r2SCAN gives Pb2Ge3SeTe4 [Imm2] a calculated smallest valence-to-conduction band gap at the same k-point of 0.779 eV.
GW (G₀W₀@PBE) gives SiSn [P63mc] (at 4 GPa) a calculated smallest valence-to-conduction band gap at the same k-point of 0.775 eV.
HSE06 gives ZnBeTe2 [R3m] a calculated smallest valence-to-conduction band gap at the same k-point of 2.971 eV.
optB88-vdW gives AlGaIn2P3Sb [Cm] (+2% biaxial strain parallel to (001)) (remark: doubtful: the gap is so narrow that the bands may be crossed or inverted) a calculated smallest valence-to-conduction band gap at the same k-point of 0.143 eV.
DD-r²SCANH gives B3 MgTe a calculated smallest valence-to-conduction band gap at the same k-point of 3.934 eV. Experimentally, MgTe (F-43m) has a band gap of 3.67 eV (2 K).
HSE06 gives TlCs4I4Cl [I4] (uniaxial [100] strain of -1.6%) a calculated smallest valence-to-conduction band gap at the same k-point of 4.661 eV, an energy difference ΔE with respect to the unstrained lattice of 0.673 meV per atom and a uniaxial normal stress (compression negative) of -0.249 GPa.
SCAN predicts that TlCu2InCl6 [R-3] (at 1 GPa) has a calculated smallest valence-to-conduction band gap at the same k-point of 1.687 eV.
HSE06 predicts that In2Al4P3Sb3 [P3m1] has a calculated smallest valence-to-conduction band gap at the same k-point of 1.055 eV and a direction-averaged hole mass m_h (harmonic mean) of 0.250 m_0.
WC gives AlHgSeBr [Cm] a calculated smallest valence-to-conduction band gap at the same k-point of 2.403 eV.
WC predicts that CoNbSi [F-43m] has a calculated smallest valence-to-conduction band gap at the same k-point of 1.147 eV.
M06-HF gives InSbO3 [R3m] a calculated smallest valence-to-conduction band gap at the same k-point of 11.15 eV.
HSE06 predicts that Zn2CdSeTe2 [P2] has a calculated smallest valence-to-conduction band gap at the same k-point of 1.167 eV.
LDA+U predicts that Ag2SrO2 [I4_1/amd] has a calculated smallest valence-to-conduction band gap at the same k-point of 1.590 eV.
HSE06 gives B3As2Bi [P3m1] a calculated smallest valence-to-conduction band gap at the same k-point of 1.432 eV.
DSH gives Al4PAs2Sb [P-42m] (uniaxial [110] strain of +1.2%) a calculated smallest valence-to-conduction band gap at the same k-point of 1.243 eV.
HSE06 gives AlGaIn2Sb4 [Pm] a calculated smallest valence-to-conduction band gap at the same k-point of 0.453 eV and a direction-averaged hole mass m_h (harmonic mean) of 0.092 m_0.